Calculated properties

CdSnO2 [P4/nmm]
functional: r2SCAN+D3(BJ)
volume: 15.9 Å³/atom

PdAg3Cu2Sn2 [Pm]
functional: PBE
volume: 17.3 Å³/atom

BaCaPd4P4 [I4/mmm]
functional: PET-OMAD-S (machine-learned potential)
volume: 17.6 Å³/atom

SiGe3C4 [P-43m], -1.5% (111) biaxial strain
functional: GFN1-xTB (tight binding)
volume: 11.8 Å³/atom

HfTi2V2N5 [R3m], +0.8% (0001) biaxial strain
functional: SevenNet-l3i5 (machine-learned potential)
volume: 9.7 Å³/atom

Ga2AlAs3 [P3m1]
functional: PBE
volume: 23.7 Å³/atom

cubic CsPbBr3 [Pm-3m]
functional: revTPSS
volume: 42.2 Å³/atom
experiment: volume = 40.45 Å³/atom (diffraction)

Si7C6Ge [R3m], at 1 GPa
functional: LDA
volume: 11.6 Å³/atom